First-principles data

| compound | symmetry | case | functional | remark | result | experimental value |
|---|---|---|---|---|---|---|
| TaCa2N3 | C2/c, monoclinic | - | r2SCAN meta-GGA | - | bulk modulus 84 GPa | - |
| ZnBe3Ni6Co2Si4 | F-43m, cubic | - | r2SCAN meta-GGA | - | magnetic moment 0.00 μB per atom | - |
| In3Te2 | P-3m1, trigonal | - | RPBE | on (0001) | potential of zero charge in RPBE 0.20 V; double layer's capacitance in RPBE 13.2 μF/cm² | - |
| NiCe4Sb4 | I-42m, tetragonal | - | DFT-LDA | - | largest atomic moment 0.59 μB; magnetisation 0.13 T; size of the spin polarisation at Fermi level 78 %; lead of parallel spins over the best other order 12 meV per magnetic atom | - |
| CuNbMo2Se6 | Pm | - | r²SCAN+rVV10 | - | shear modulus 38 GPa; Young's modulus 97 GPa | - |
| Hf6N | Pmma, orthorhombic | (101) surface plane | r2SCAN meta-GGA | - | surface energy 2.09 J/m² | - |
| HgAgTeI | Pmma, orthorhombic | H_i defect | the study of a defect (r²SCAN, against HSE06's band edges) | - | defect's formation energy in mid-gap, under the growth that favours it 1.70 eV | - |
| Al4Ir5Si | R-3m, rhombohedral | - | r2SCAN meta-GGA | - | formation energy -0.86 eV per atom | - |
| Os2ThSiC | Cmcm, orthorhombic | H_i defect | SCAN | in a cell of 20 atoms | binding energy of one added H atom -0.63 eV; volume that one added H atom takes up 2.7 Å³ | - |
| BiYO3 | R-3, rhombohedral | - | r2SCAN meta-GGA | - | calculated least direct gap 3.52 eV | BiYO3 (defective fluorite-type cubic, Fm-3m): smallest direct gap 3.6 eV (film, spectroscopic ellipsometry and optical transmission) |
| Al3GaBe4Mg2N8 | P-3m1, trigonal | - | r2SCAN meta-GGA | - | formation energy -1.20 eV per atom | - |
| Mo2TiP | I-42m, tetragonal | (310) surface plane | r2SCAN meta-GGA | - | work function 3.95 eV | - |